Compound  Space group  System  observed  Theory  Remark  Result
Fe2Mn  No. 12  [001] axis strained by +2.4%, remaining dimensions unchanged  -  LDA  -  mean density of states in a window of roughly ±0.4 eV centred on E_F 1.115 states/eV per atom; maximum site-projected spin moment 1.964 μB
MnAu2  I4/mmm  -  ordered moment 3 μB (CaC2 type, for Mn)  r²SCAN  -  mean density of states in a window of roughly ±0.2 eV centred on E_F 0.317 states/eV per atom; mean magnitude of the group velocity on the Fermi surface 8.686 10⁵ m/s; spin polarization near E_F -13.41 %; maximum site-projected spin moment 4.123 μB
ordered GaP0.75As0.25  No. 38  at 6 GPa  -  PET-MAD-S 1.6 (machine-learned potential)  -  mean atomic volume 19.5 Å³ per atom
Pb4SSe2Te  Pm  -  -  PBE  -  D_calc 6.334 g/cm³; mean nearest-neighbor separation 2.958 Å; unit-cell parameter a 6.290 Å; b 4.838 Å; c-axis lattice parameter 9.876 Å; conventional unit-cell parameter β 90.12 deg
As4Cu7Mn  No. 38  -  -  PBEsol  doubtful: it includes the strain energy of another functional's geometry  formation energy per atom 0.01 eV/atom
C3Ge3Pb2Si4  No. 156  at 1 GPa  -  optB88-vdW  -  mean atomic volume 18.5 Å³ per atom
K14Mn2O9  No. 147  -  -  r²SCAN  -  magnetization M 0.40 μ_B/atom
GeN4Sn2  No. 6  -  -  PBE  -  average electron effective mass 0.14 m₀
NbO4V  No. 109  uniaxially strained by -1.5% along [001]  -  PBE  -  magnetization M 0.33 μ_B/atom
Ge2Pd6Si  No. 174  -  -  r²SCAN  -  unit-cell parameter a 6.610 Å; c-axis lattice parameter 3.532 Å; D_calc 10.09 g/cm³; mean nearest-neighbor separation 2.481 Å; distance from palladium to the closest atom in its first coordination shell 2.422 Å; maximum distance from Pd to its first-shell neighbors 2.995 Å
rock-salt NbC  Fm-3m  -  zone-centre TO phonon 17 THz (zone-centre optical mode, TO and LO not distinguished)  PBE  without LO-TO splitting  maximum zone-center phonon frequency (no LO-TO splitting) 509 cm⁻¹
Sr2TiSnO6  Fm-3m  -  -  PBE  doubtful  directional harmonic mean hole mass ⟨1/m_h*⟩⁻¹ 1.118 m₀
B2Fe5Si  No. 140  ε_biax = -2.4% in the (001) plane, all other strains zero  -  PBE  -  mean density of states in a window of roughly ±0.4 eV centred on E_F 0.856 states/eV per atom; spin polarization near E_F -39.64 %; maximum site-projected spin moment 1.888 μB; mean biaxial stress (tension positive) -12.93 GPa
strontium plumbate (SrPbO3)  No. 221  at the lattice parameters of SrTiO3  unstrained SrPbO3 (Pnma): band gap 1.76 eV (optical)  PBEsol  -  computed band gap E_g 0.37 eV
Mo12NiAl3  Pmmm  -  -  PBE  -  mean atomic volume 15.1 Å³ per atom
zinc-blende aluminium phosphide  No. 216  uniaxially strained by -3% along [110]  unstrained AlP (F-43m): band gap 2.5 eV  HSEsol  -  computed band gap E_g 1.92 eV
ordered AlAs0.125P0.375Sb0.5  No. 160  uniaxially strained by +1% along [11-20]  -  SevenNet-0 (machine-learned potential)  -  mean atomic volume 25.3 Å³ per atom
InGaAs2  P3m1  -1.6% biaxial strain in the (0001) plane  -  r²SCAN  -  unit-cell parameter a 4.084 Å; c-axis lattice parameter 13.83 Å; D_calc 5.559 g/cm³; mean nearest-neighbor separation 2.505 Å; distance from indium to the closest atom in its first coordination shell 2.570 Å; maximum distance from In to its first-shell neighbors 2.642 Å
ordered Mg0.5Zn0.5  No. 221  -  -  PBEsol  without LO-TO splitting  maximum zone-center phonon frequency (no LO-TO splitting) 215 cm⁻¹
ordered In0.5Al0.5As0.5P0.5  No. 25  at the lattice parameters of InGaAsP  -  HSE06  -  computed band gap E_g 1.80 eV
Cd2MnRh  No. 225  at 3 GPa  -  LDA  -  mean density of states in a window of roughly ±0.2 eV centred on E_F 0.604 states/eV per atom; mean magnitude of the group velocity on the Fermi surface 4.435 10⁵ m/s; spin polarization near E_F -31.28 %; maximum site-projected spin moment 3.445 μB
Ba4HfZrTi2O12  Amm2  -2% biaxial strain in the (100) plane  -  PBE  doubtful: the result may have an error that comes from the set-up or the analysis  average electron effective mass 1.07 m₀
MgZn3O4  P3m1  -1.2% biaxial strain in the (11-20) plane  MgZn3O4 (alloy, P63mc): band gap 3.83 eV (film, optical absorption)  optB88-vdW  -  computed band gap E_g 1.39 eV
Al2N7Sc3Y2  No. 160  -  -  PET-MAD-S 1.6+D3(BJ) (machine-learned potential)  -  bulk modulus B 195 GPa
β-NiZn  No. 221  -  volume 12.30 Å³/atom (diffraction)  PBEsol  -  mean atomic volume 11.4 Å³ per atom
H2CoO2  P-3m1  +1.6% biaxial strain in the (0001) plane  -  rev-vdW-DF2  doubtful: the average over energy may be far from the value at the Fermi level itself, and can even change the other way  mean density of states in a window of roughly ±0.2 eV centred on E_F 0.998 states/eV per atom
YInSi2O7  C2  -  -  MACE-MPA-0 (machine-learned potential)  -  formation energy per atom -2.89 eV/atom
beta-cristobalite silicon dioxide  No. 122  -  -  MACE-MPA-0+D3(BJ) (machine-learned potential)  -  lowest ω_opt(Γ) (< 0 if imaginary) 146.0 cm⁻¹
LiCuCl2  P4/mmm  -  -  PET-OMat-S (machine-learned potential)  -  lowest ω_opt(Γ) (< 0 if imaginary) -145.1 cm⁻¹
HfMoO4  No. 4  -  -  LDA  -  mean density of states in a window of roughly ±0.4 eV centred on E_F 0.370 states/eV per atom
ordered NiGe0.5Si0.5  No. 26  [100] axis strained by -3.6%, remaining dimensions unchanged  -  PBEsol  -  DOS at E_F 0.301 states/eV per atom; total energy per atom referenced to zero strain 11.77 meV/atom; uniaxial stress (tension positive) -8.159 GPa
niobium subcarbide (Nb2C)  No. 164  -1% (0001) biaxial strain  -  r²SCAN  -  lowest ω_opt(Γ) (< 0 if imaginary) 157.5 cm⁻¹